PdCu2Al (space group P4/mmm); r²SCAN; atomic volume: 13 A^3/atom
Mg2TeO5 (space group C2/c, No. 15); MACE-MPA-0 (machine-learned potential); atomic volume: 11 A^3/atom
AuCuIn2Sb4 (space group P3m1, No. 156); PET-MAD-S 1.6 (machine-learned potential); VRH shear modulus G: 14.65 GPa; polycrystalline Young's modulus (Hill): 40.58 GPa; C11: 81.52 GPa; C12: 46.94 GPa; C13: 49.92 GPa; C33: 73.74 GPa
W2Mo2SSe7 (space group P3m1, No. 156); r2SCAN+rVV10; atomic volume: 20 A^3/atom
ICl3 (space group P-1), at 0.5 GPa; r2SCAN+D3(BJ); atomic volume: 29 A^3/atom; vs measured: ICl3 (P-1) at ambient pressure: volume 29.24 Å³/atom (123 K, diffraction)
WPt6Zn (space group P4/mmm, No. 123); r²SCAN; atomic volume: 15 A^3/atom
MgPbS2 (space group Pmc21); GGA-PBEsol; ΔH_f: -0.9 eV per atom
Co2ZnSn4 (space group R-3m, No. 166); r²SCAN; electronic density of states near the Fermi level (within about 0.2 eV): 0.463 states/eV per atom
Ir4As4TeS3 (space group R3); GGA-PBEsol; calculated bandgap energy: 1.0 eV
Ga6N2P3Sb (space group Pm, No. 6); r²SCAN; ΔH_f: -0.3 eV per atom
Ta3NbMo2 (space group I4/mmm, No. 139), I4/mmm atomic arrangement with 67% mixed pairs; WC (remark: doubtful: it includes the strain energy of another functional's geometry); energy relative to the ordered P4/mmm structure: 8.831 meV atom⁻¹
SrCaO2 (space group R-3m); GGA-PBEsol; m_e*: 0.52 m₀
TiSiSe (space group P4/nmm); r²SCAN (remark: doubtful: it relaxed to a cell whose proportions differ from the given one's by over 8%; without LO-TO splitting); highest phonon wavenumber at q = 0 (without LO–TO splitting): 425 1/cm
Zr2MoC2 (space group P-6m2, No. 187); r²SCAN; ΔH_f: -0.6 eV per atom
Zr3Hf2S7Se3 (space group P3m1, No. 156); r2SCAN+D3(BJ); ΔH_f: -1.8 eV per atom
LaPd2Al2 (space group P4/nmm); GGA-PBEsol; lowest zone-center optical phonon frequency (negative if imaginary): 56.62 1/cm